First-principles data

With r²SCAN, we obtain for HfCoGe (space group Pnma, No. 62) (+4.5% biaxial strain in the (010) plane, other dimensions held) a mean NN distance of 2.531 Å, a shortest center-to-vertex distance in the Co coordination polyhedron of 2.433 Å and a maximum first-shell bond length around cobalt of 2.585 Å.

Calculations on Nb3TiC2Sn2 (space group P3m1, No. 156) with PET-OMAD-S (machine-learned potential) yield a mean atomic volume of 15.3 Å3/atom.

With GGA-PBEsol, we obtain for VPd3 (space group P63/mmc, No. 194) (+1.5% biaxial strain in the (0001) plane, other dimensions held) a net magnetic moment μ of 0.27 Bohr magnetons per atom.

Calculations on TiPt3Li2 (space group Cmmm, No. 65) with LDA yield a mean atomic volume of 13.2 Å3/atom.

Calculations on ferberite (ferrous tungstate) (space group P2/c, No. 13) (+0.75% biaxial strain in the (001) plane) with HSE yield a maximum site-projected spin moment of 3.677 Bohr magnetons. Experimentally, unstrained FeWO4 (P2/c) has an ordered moment of 4.75 μB (for Fe, 30 K, neutron powder diffraction).

Calculations on NbCu2 (space group Fd-3m, No. 227) with PET-OMat-S (machine-learned potential) yield a mean atomic volume of 13.9 Å3/atom.

With r²SCAN, we obtain for Y4N2STeSe (space group P-1, No. 2) (P-1 order with 80% unlike pairs) (remark: doubtful) a direction-averaged hole mass m_h (harmonic mean) of 0.930 mₑ.

Calculations on Sc4Ir2Tl (space group R-3m) with PET-OMAD-S (machine-learned potential) yield a mean atomic volume of 19.6 Å3/atom.

Calculations on VHf2Se6 (space group P-31m) with rVV10 yield a bulk modulus B of 38 GPa.

Calculations on FeB-type manganese monoboride (+1.5% biaxial strain in the (010) plane, other dimensions held) with r²SCAN yield a net magnetic moment μ of 1.07 Bohr magnetons per atom. Measurements on unstrained MnB (Pnma) find a saturation moment per atom of 0.96 μB (0 K).

With WC, we obtain for MnAu2Ga (space group Pmmm, No. 47) a net magnetic moment μ of 0.00 Bohr magnetons per atom.

Calculations on CrMoS4Cl (space group P4/nmm, No. 129) with r2SCAN+rVV10 yield a formation energy from the elements of -0.62 eV/atom.